Calculated properties

Q: What does vdW-DF give for Hf2LaKO6 (I-42m) ([001] axis strained uniaxially by +3%)?
A: The volume is 14.5 Å³ per atom.

Q: What does SevenNet-l3i5 (machine-learned potential) give for a 2D form of ordered Mo0.25W0.75Se2 (biaxial in-plane strain ε = +3%)?
A: The energy relative to the unstrained cell is 23.37 meV/atom and the mean in-plane stress, positive in tension is 3.698 N/m.

Q: What does GLLB-SC give for Cd2SeSO8 (Amm2) (biaxial ε∥ = -0.8%, (001) plane)?
A: The mean electron effective mass is 0.48 electron masses.

Q: What does SevenNet-l3i5 (machine-learned potential) give for Pt2Ru (P-3m1)?
A: The volume is 15.1 Å³ per atom.

Q: What does PET-OMAD-S (machine-learned potential) give for ordered Al0.75Ga0.25Sb0.5As0.5 (Cmm2) (biaxial ε∥ = +1.2%, (001) plane)?
A: The volume is 26.1 Å³ per atom.

Task: estimate the GGA-PBEsol result for M-type lutetium tantalate (C2/c) (remark: doubtful).
Answer: volume 11.7 Å³ per atom
Experiment gives LuTaO4 (P2/c) a volume of 11.92 Å³/atom (diffraction).

Task: estimate the GGA-PBE result for Au2AsPO8 (C2) (+0.5% biaxial strain in the (001) plane).
Answer: volume 16.0 Å³ per atom

Task: estimate the GGA-PBE result for Ni2Pt6Tm2P (Amm2).
Answer: volume 16.7 Å³ per atom